DFT results

the lithium manganese cobalt antimonide Li3Mn4Co5Sb4 in P-43m was studied in r2SCAN, where its mean atomic volume equals 13.7 Å^3/atom.
InAl3S6 in R3 was studied in HSE06, where its mean atomic volume equals 18.3 Å^3/atom.
Within HSE06, Zr3GeO8 in I-42m is found to have a mean atomic volume of 10.9 Å^3/atom. Experimentally, it has a volume of 10.91 Å³/atom (diffraction).
Ba2ScPaO6 in C2/m was studied in LDA, where its mean atomic volume equals 14.9 Å^3/atom.
FeCoB2 in I-4m2 was studied in r2SCAN, where its mean atomic volume equals 7.8 Å^3/atom.
Within r2SCAN, the magnesium hafnium nitride Mg3Hf5N8 in R-3m is found to have a mean atomic volume of 11.2 Å^3/atom.
Within r2SCAN, Nb2CN in P63/mmc is found to have a mean atomic volume of 11.1 Å^3/atom.
Within r2SCAN, Na2AgAl3Se6 in C2/c is found to have a mean atomic volume of 24.8 Å^3/atom.